Calculated properties

With G0W0@r2SCAN, we obtain for OsSi2P4 in Cmc21 (start: r²SCAN) a lowest direct E_g^QP (G0W0 from r2SCAN) of 1.68 eV and an E_g,dir − E_g (G0W0 on r2SCAN) of 0.09 eV.
Calculations on Sb2Po3 in R-3m with r2SCAN+D4 yield a calculated minimum vertical gap of the isolated monolayer minus its band gap of 0.26 eV, a monolayer ionization potential of 4.58 eV, a vacuum potential step across an isolated monolayer of 0.00 eV, a calculated band gap increase from bulk to freestanding monolayer of 0.36 eV and a net sheet magnetisation of a free-standing layer of 0 μB per nm².
With r2SCAN, we obtain for gamma-WFe2O6 a mass density of 6.89 g/cm3, a decomposition energy ΔE_d (compound minus competing phases) of 23 meV per atom and an energy of cohesion of 5.76 eV/atom.
Calculations on RbLaS2 in R-3m with HSEsol yield a cell volume per atom of 30 Å³ per atom. In experiments on it, the volume is 30.54 Å³/atom (293 K, diffraction).
With r2SCAN, we obtain for Nb5N6 in P63/mcm an elastic shear modulus of 164 GPa and an E-modulus of 414 GPa.
Calculations on monoclinic BiBaO3 in C2/m with r2SCAN+rVV10 yield a cell volume per atom of 16 Å³ per atom. Measurements on BiBaO3 (C2/m) find a volume of 16.42 Å³/atom (diffraction).
With r2SCAN, we obtain for ZnFeV4B4 in P4/m a largest atomic magnetic moment of 2.07 μB, a saturation magnetisation μ_0M_s of 0.33 T, a modulus of the electron spin polarization P(E_F) of 14 % and a FM stabilisation energy against the most favourable competing order of 24 meV per magnetic atom.
With r2SCAN, we obtain for Ta3W2B4C3 in P-6m2 a cell volume per atom of 10 Å³ per atom.
With PBE, we obtain for orthorhombic MnLaO3 a cell volume per atom of 12 Å³ per atom. In experiments on MnLaO3 (Pnma), the volume is 12.14 Å³/atom (diffraction).
With r2SCAN, we obtain for Cd2Na6S5 in Imm2 a mass density of 2.68 g/cm3, a decomposition energy ΔE_d (compound minus competing phases) of 38 meV per atom and an energy of cohesion of 2.91 eV/atom.
Calculations on Al2B2P2O11 in Imm2 with r2SCAN yield a net magnetization of 0.0 μB/atom.
With HSE06, we obtain for ThPO3F3 in Cc a calculated energy band gap of 7.5 eV.
Calculations on BeLi4B2N4 in P2 with r2SCAN yield a mass density of 1.80 g/cm3, a decomposition energy ΔE_d (compound minus competing phases) of 75 meV per atom and an energy of cohesion of 4.76 eV/atom.
Calculations on Br in Cmce with derived from diffusion Monte Carlo on cohesion (with LDA's fixed nodes, against r2SCAN+rVV10) yield a decrease in cohesive energy E_coh with diffusion Monte Carlo (DMC) of 0.13 eV/atom.
With r2SCAN+D4, we obtain for C5H10PN in Pm a net magnetization of 0.0 μB/atom.
With r2SCAN+rVV10, we obtain for ordered K0.5Na2.5Bi in R-3m a net magnetization of 0.0 μB/atom.
Calculations on FeCoCs2Se4 in C2 with r2SCAN+rVV10 yield a formation energy per atom of -0.9 eV/atom.
With PBE, we obtain for NaBH4 in P63mc a calculated energy band gap of 6.4 eV.
With r2SCAN+D4, we obtain for Se3Br2 in C2/m a cell volume per atom of 36 Å³ per atom.
With r2SCAN, we obtain for ThCeO4 in P4/nmm a mass density of 8.60 g/cm3, a decomposition energy ΔE_d (compound minus competing phases) of 8 meV per atom and an energy of cohesion of 7.49 eV/atom.
Calculations on Hf7Ge3O20 in C2/c with r2SCAN yield a calculated energy band gap of 5.0 eV.
With r2SCAN+rVV10, we obtain for ReO3Cl in Immm a formation energy per atom of -1.4 eV/atom.
Calculations on Bi2MnAlO6 in Pc with r2SCAN+U+rVV10 yield a formation energy per atom of -2.0 eV/atom.
With r2SCAN+rVV10, we obtain for BiAg2TeI3 in Amm2 a cell volume per atom of 34 Å³ per atom.